crystal  space group  method  remark  result  observed
alpha-WCl6  -  r2SCAN-L  -  lattice constant a 6.212 Å; lattice constant c 17.025 Å  a = 6.088, c = 16.68 Å (α)
tetragonal PbTiO3  P4mm  MS2  -  lattice constant a 3.867 Å; lattice constant c 4.264 Å  a = 3.898, c = 4.151 Å (macedonite)
cubic FeV2O4  -  r2SCAN+D3  D3 may have made this false  lattice constant a 8.349 Å  a = 8.455 Å (spinel)
211 MAX phase V2AlC  -  LDA  -  lattice constant a 2.857 Å; lattice constant c 12.895 Å  a = 2.914, c = 13.141 Å (polycrystal, powder X-ray diffraction)
epsilon-CoSi  -  r2SCAN0  -  lattice constant a 4.423 Å  a = 4.447 Å (FeSi type (B20), X-ray diffraction)
Cs2AgBiBr6  Fm-3m  r2SCANh  -  lattice constant a 11.336 Å  a = 11.29 Å (293 K, powder X-ray diffraction)
AgPd(IO3)3  P-1  HSE  it relaxed far from the starting structure  lattice constant a 7.565 Å; lattice constant b 8.492 Å; lattice constant c 8.326 Å; cell angle α 64.49 degrees; cell angle β 79.43 degrees; cell angle γ 85.12 degrees  -
CsHoZnTe3  Cmcm  r2SCAN+rVV10  -  lattice constant a 4.364 Å; lattice constant b 16.744 Å; lattice constant c 11.568 Å  a = 4.376, b = 16.721, c = 11.582 Å (153 K, diffraction, on the paper's own axes)
AlB2-type NbB2  -  rVV10  -  lattice constant a 3.112 Å; lattice constant c 3.356 Å  a = 3.089, c = 3.3 Å (ε, AlB2 type)
alpha-Li2IrO3  C2/m  vdW-DF3-opt2  -  lattice constant a 5.034 Å; lattice constant b 8.938 Å; lattice constant c 5.103 Å; cell angle β 108.96 degrees  a = 5.175, b = 8.936, c = 5.119 Å (single crystal, 295 K, single-crystal X-ray diffraction, on the paper's own axes)
Tl2Te  C2/c  r²SCAN  -  lattice constant a 16.057 Å; lattice constant b 9.124 Å; cell angle β 99.71 degrees  -
TmPt3  Pm-3m  r2SCANh  -  lattice constant a 4.043 Å  a = 4.04 Å (X-ray powder diffraction)
zircon-type LuPO4  I41/amd  LDA  -  lattice constant a 6.709 Å; lattice constant c 5.893 Å  a = 6.79, c = 5.956 Å (298 K, diffraction)
BaMn2As2  I4/mmm  GGA-PBEsol  -  lattice constant a 4.006 Å; lattice constant c 13.026 Å  a = 4.169, c = 13.473 Å (tetragonal ThCr2Si2-type, single crystal, 293 K, single-crystal x-ray diffraction)
chalcopyrite MgSiP2  I-42d  revTPSS  -  lattice constant a 5.758 Å; lattice constant c 10.078 Å  a = 5.72, c = 10.12 Å (chalcopyrite, 298 K)
delafossite CoPdO2  R-3m  revTPSS  -  lattice constant a 2.822 Å; lattice constant c 17.811 Å  a = 2.83, c = 17.73 Å (3R delafossite, 300 K)